{"compound": "Sn₂CSi₅", "space_group": "#35", "method": "DFT-PBEsol", "V/N [Å³/atom]": 20}
{"compound": "SnPb₇", "space_group": "#25", "system": "pressurized to 2 GPa", "method": "PET-MAD-S 1.6 (machine-learned potential)", "V/N [Å³/atom]": 38}
{"compound": "Zn₂InGaO₅", "space_group": "#194", "method": "DFT-PBE", "V/N [Å³/atom]": 12}
{"compound": "stannite-type Cu₂ZnSnSe₄", "method": "SevenNet-l3i5 (machine-learned potential)", "V/N [Å³/atom]": 24, "measured": "volume = 22.93 Å³/atom (diffraction)"}
{"compound": "NaLiCr₂F₈", "space_group": "#71", "system": "(100)-plane biaxial strain: +2.4%", "method": "MACE-MPA-0 (machine-learned potential)", "V/N [Å³/atom]": 13}
{"compound": "ordered In₀.₅Ga₀.₅Sb", "space_group": "#156", "method": "DFT-PBE", "V/N [Å³/atom]": 34}
{"compound": "LiAg₂Cd", "space_group": "#225", "method": "DFT-r2SCAN", "V/N [Å³/atom]": 18}
{"compound": "HgZnPI", "space_group": "Pmm2", "system": "-1% biaxial strain in the (001) plane", "method": "PET-OMAD-S (machine-learned potential)", "V/N [Å³/atom]": 28}
{"compound": "GeTi3O8", "space_group": "Pmmm", "method": "DFT-PBEsol", "V/N [Å³/atom]": 10}
{"compound": "AlB2-type NbB₂", "space_group": "#191", "method": "PET-OMat-S (machine-learned potential)", "V/N [Å³/atom]": 9}
{"compound": "K₄CdP₂", "space_group": "#166", "system": "under uniaxial strain of -0.8% in the [11-20] direction", "method": "DFT-r2SCAN", "V/N [Å³/atom]": 36}
{"compound": "monoclinic NiP₂", "space_group": "#15", "system": "(100)-plane biaxial strain: +1.6%", "method": "PW91", "V/N [Å³/atom]": 15, "measured": "unstrained NiP2 (C2/c): volume = 14.59 Å³/atom (diffraction)"}